Calculated properties

Q: What does PBE give for Li4AgCl5 (R-3m)?
A: The cell length a is 3.691 Å, the unit cell dimension c is 46.07 Å, the calculated density is 2.869 g/cm³ and the average nearest-neighbor distance ⟨d_NN⟩ is 2.607 Å.

Q: What does PBEsol give for TaVO₅ (No. 10) (at a pressure of 5 GPa)?
A: The average volume per atom is 11.9 A^3/atom.
When TaVO5 (Pnma) at ambient pressure is measured, the volume is 16.19 Å³/atom (diffraction).

Q: What does rigid-ion Morse (force field) give for ZrGeSi₂O₈ (No. 6)?
A: The average volume per atom is 9.7 A^3/atom.

Q: What does r2SCAN give for Ga₃ScO₆ (No. 146)?
A: The conduction-band effective mass is 0.34 mₑ.

Q: What does RPBE give for Ge5Si (Imm2) (-3% uniaxial strain along [100])?
A: The E_strained − E_unstrained is 8.188 meV/atom and the axial stress under uniaxial loading (tensile positive) is -3.654 GPa.

Q: What does PBE give for VO₂ (No. 26) ((001)-plane biaxial strain: +1.5%) (remark: not the ground state)?
A: The density of states within about 0.4 eV of the Fermi energy is 0.635 states/eV per atom, the largest atomic spin magnetic moment is 0.684 μ_B, the E_strained − E_unstrained is 4.219 meV/atom and the mean in-plane stress σ_∥ (positive = tensile) is 4.601 GPa.

Q: What does PBE give for AgCu₂Ti (No. 216)?
A: The cell length a is 6.163 Å, the calculated density is 8.023 g/cm³ and the average nearest-neighbor distance ⟨d_NN⟩ is 2.669 Å.

Q: What does PBE+D3(BJ) give for ReSeTe (P-6m2)?
A: The ΔE_f is 0.07 eV/atom.

Task: estimate the PBEsol result for K₃TaNb₂O₉ (No. 65).
Answer: average volume per atom 12.7 A^3/atom

Q: What does LDA give for ordered MgS₀.₂₅Se₀.₂₅Te₀.₅ (No. 111) (remark: without LO-TO splitting)?
A: The top zone-centre optical mode is 324 cm^-1.

Q: What does GFN1-xTB (tight binding) give for SiSn (Pm-3m)?
A: The average volume per atom is 17.2 A^3/atom.

Q: What does HSE06@PBE give for CdSnO₃ (No. 12)?
A: The calculated bandgap energy is 2.08 eV.
In the lab, CdSnO3 (perovskite) shows a band gap of 3.0 eV.

Q: What does PBEsol give for a free-standing 2D crystal of WMo₂S₄TeSe (isotropic in-plane strain of -1.5%) (remark: doubtful)?
A: The E_vac − E_VBM is 5.14 eV.

Q: What does SCAN give for Li₃Au (No. 225) (remark: doubtful)?
A: The lowest Γ-point phonon frequency excluding acoustic modes (imaginary reported as negative) is 169.4 cm^-1.

Task: estimate the PBEsol result for TaNb2N3 (P-6m2) (+2.25% biaxial strain in the (0001) plane).
Answer: calculated bandgap energy 0.00 eV

Q: What does PET-OMat-S (machine-learned potential) give for HfSnO₄ (No. 65)?
A: The lowest Γ-point phonon frequency excluding acoustic modes (imaginary reported as negative) is 65.30 cm^-1.